First-principles data

rhombohedral Sn2Li2C3 [R3m, No. 160] by r²SCAN+rVV10 => theoretical band gap 0.00 eV
ZrSSe, sheet by hybrid DFT (HSE06) => theoretical smallest direct gap 2.034 eV
hexagonal FeSb [P6_3/mmc, No. 194], spins alternating (10-10) planes by LAK => density of states within about 0.4 eV of the Fermi level 0.678 states/eV per atom, largest spin moment on one atom 2.391 μB
trigonal Sc3C2I [P-3m1, No. 164] by WC (remark: doubtful: the gap is so narrow that the bands may be inverted) => electron effective mass 0.41 m_e
SnGe [P63mc], +2.4% uniaxial strain along [0001] by PW91 => volume 30.2 Å³/atom
α-PbO2-type SnO2 [Pbcn, No. 60] by GW (G0W0 from PBE) => theoretical band gap 2.70 eV [measured: SnO2 (Pbcn): band gap 3.74 eV (film, optical transmission)]
TiTaRu2 [P2/m], on the lattice of TiTaAl2 by r²SCAN+rVV10 => density of states within about 0.2 eV of the Fermi level 0.995 states/eV per atom, mean Fermi velocity 3.175 10⁵ m/s
rutile CoF2 by DFT (PBEsol) => largest spin moment on one atom 2.558 μB [measured: ordered moment 2.57 μB (for Co, at a low temperature)]
triclinic NbHfN2 [P-1, No. 2] by DFT (PBEsol) => volume 11.0 Å³/atom
trigonal Ga3In2YSc3N9 [P31m, No. 157] by SevenNet-0 (machine-learned potential) => volume 11.7 Å³/atom
Ta2O5 [Cmmm] by LAK => theoretical smallest direct gap 3.511 eV [measured: Ta2O5 (Amm2): band gap 4.0 eV (powder, diffuse reflectance)]
Mg3Hf3Tl2 [Amm2] by LAK => density of states within about 0.2 eV of the Fermi level 0.527 states/eV per atom